Calculations on TiTaGe (space group Fmmm) with r²SCAN+SOC yield a cell volume per atom of 16.4 Å3/atom.

Calculations on PoO2 (space group Fm-3m) with DFT (r2SCAN) yield a cell volume per atom of 13.5 Å3/atom. As measured, it has a volume of 15.33 Å³/atom (diffraction).

With hybrid DFT (HSE06), we obtain for Co4NbV3 (space group I4/mmm) a cell volume per atom of 11.9 Å3/atom.

With hybrid DFT (HSE06), we obtain for B20 PtAl (space group P213) (+2.4% uniaxial strain along [111]) a cell volume per atom of 14.6 Å3/atom.

With DFT (LDA), we obtain for GaN (space group Cmc21) a cell volume per atom of 11.5 Å3/atom. As measured, GaN (P63mc) has a volume of 11.52 Å³/atom (diffraction).

Calculations on rhombohedral BiBaO3 (space group R-3) (biaxial ε_∥ = +1.5%, (11-20) plane) with hybrid DFT (HSE06) yield a cell volume per atom of 16.6 Å3/atom. Measurements on unstrained BiBaO3 (R-3) find a volume of 16.52 Å³/atom (diffraction).

With hybrid DFT (HSE06), we obtain for B2NP (space group P-4m2) (pressure: 8 GPa) a cell volume per atom of 8.3 Å3/atom.

With hybrid DFT (HSE06), we obtain for Pb2Mg2PAs3 (space group C2) a cell volume per atom of 28.4 Å3/atom.

With MS-B86bl, we obtain for Al2TaTi5C4 (space group P3m1) a cell volume per atom of 12.8 Å3/atom.

With SCAN+rVV10, we obtain for MoV3Se2Te6 (space group P3m1) a cell volume per atom of 24.2 Å3/atom.

With PET-OMAD-S (machine-learned potential), we obtain for Cd5ZnMgTe7 (space group Cm) (pressure: 1 GPa) a cell volume per atom of 32.4 Å3/atom.

With HISS, we obtain for Cu2In2S3Te (space group C2) a cell volume per atom of 23.3 Å3/atom.

With PET-MAD-S 1.6 (machine-learned potential), we obtain for Ga3AlAsSb2P (space group Pm) a cell volume per atom of 25.0 Å3/atom.

Calculations on BaCa4Cd (space group P4/mmm) (-1.5% biaxial strain in the (001) plane) with AM05 yield a cell volume per atom of 37.0 Å3/atom.

Calculations on GeSnTeSe (space group Cm) with DFT-PBEsol yield a cell volume per atom of 26.4 Å3/atom.

With DFT (r2SCAN), we obtain for Li2NaSb (space group Fm-3m) a cell volume per atom of 19.7 Å3/atom.

With DFT (r2SCAN), we obtain for Zn5Be3S7Se (space group P3m1) a cell volume per atom of 18.0 Å3/atom.

With AM05, we obtain for FeSi (space group Pm-3m) (pressure: 6 GPa) a cell volume per atom of 9.9 Å3/atom.

With GFN1-xTB (tight binding), we obtain for B2PAs (space group P-4m2) (-1.2% uniaxial strain along [100]) a cell volume per atom of 12.4 Å3/atom.

Calculations on AgZrGe2 (space group P4/nmm) with DFT (LDA) yield a cell volume per atom of 17.1 Å3/atom.

With MACE-MPA-0 (machine-learned potential), we obtain for AgY2P2O (space group C2/m) a cell volume per atom of 18.9 Å3/atom.

Calculations on NbSiC2 (space group R3m) with DFT-PBEsol yield a cell volume per atom of 12.1 Å3/atom.

Calculations on IrRuGe (space group P-62m) with r²SCAN+SOC yield a cell volume per atom of 14.6 Å3/atom.

Calculations on ZnAgPd2 (space group P4/mmm) with DFT (r2SCAN) yield a cell volume per atom of 15.0 Å3/atom.